Calculated properties

## tetragonal TaHf2W3 (P4/mmm, No. 123), keeping the TaNb2W3 lattice
r2SCAN results
density of states within about 0.2 eV of the Fermi energy: 1.166 states/eV per atom

## trigonal Ti2N2S (P-3m1, No. 164)
HSE06 results
remark: doubtful: it includes the strain energy of another functional's geometry
ΔE_f: -1.52 eV atom⁻¹

## trigonal CsNaHgF6 (P312, No. 149)
SevenNet-0 (machine-learned potential) results
lowest zone-centre optic mode frequency (negative when imaginary): 52.72 cm⁻¹

## hexagonal ZrPdIn (P63/mmc, No. 194)
r2SCAN results
lowest zone-centre optic mode frequency (negative when imaginary): 67.78 cm⁻¹

## rhombohedral SbGeSi6 (R3, No. 146)
optB88-vdW results
density of states within about 0.2 eV of the Fermi energy: 0.324 states/eV per atom

## tetragonal BaAuIn2Ge (I4mm, No. 107)
PBEsol results
ρλ perpendicular to the c-axis: 16.78 10⁻¹⁶ Ω m²
product of resistivity and electron mean free path along the c direction: 40.63 10⁻¹⁶ Ω m²
Voigt-Reuss-Hill Poisson ratio ν_VRH: 0.312
polycrystalline longitudinal sound velocity: 3.304 km s⁻¹
S-wave velocity of the polycrystalline material: 1.727 km s⁻¹
Θ_D (elastic): 196.3 K

## monoclinic Hg2MgZn3S6 (Cm, No. 8), applied [001]–[010] shear of +4.5%
HSE06 results
lowest zone-centre optic mode frequency (negative when imaginary): 26.40 cm⁻¹

## 1T-TiTe2 (P-3m1, No. 164), applied [1-100]–[11-20] shear of +3%
HISS results
theoretical energy band gap: 0.00 eV
lab value: unstrained TiTe2 (P-3m1): band gap 0 eV (metallic, no gap)

## monoclinic Ge4I3Br5 (Cm, No. 8)
GLLB-SC results
conduction-band effective mass: 0.40 m_0

## tetragonal LaCoIrGe2 (I-4m2, No. 119)
LAK results
density of states within about 0.2 eV of the Fermi energy: 0.367 states/eV per atom

## WNi2Al3 (P4/mmm)
OFR2 results
density of states within about 0.2 eV of the Fermi energy: 0.354 states/eV per atom

## tetragonal Y2TaVO8 (I-4m2, No. 119)
r2SCAN results
remark: doubtful
hole eff. mass (directional harmonic avg.): 6.862 m_0

## trigonal Cd3Zn3S2Se4 (P3m1, No. 156)
Stillinger-Weber (force field) results
remark: without LO-TO splitting
highest Γ-point phonon frequency: 420 cm⁻¹

## ScCuAl2 (P4/mmm)
HSE06 results
lowest zone-centre optic mode frequency (negative when imaginary): 115.4 cm⁻¹

## trigonal In3PBi2 (P3m1, No. 156)
PBEsol results
lowest zone-centre optic mode frequency (negative when imaginary): 20.75 cm⁻¹

## trigonal PbHgSSe (P3m1, No. 156)
GLLB-SC results
remark: doubtful
conduction-band effective mass: 0.29 m_0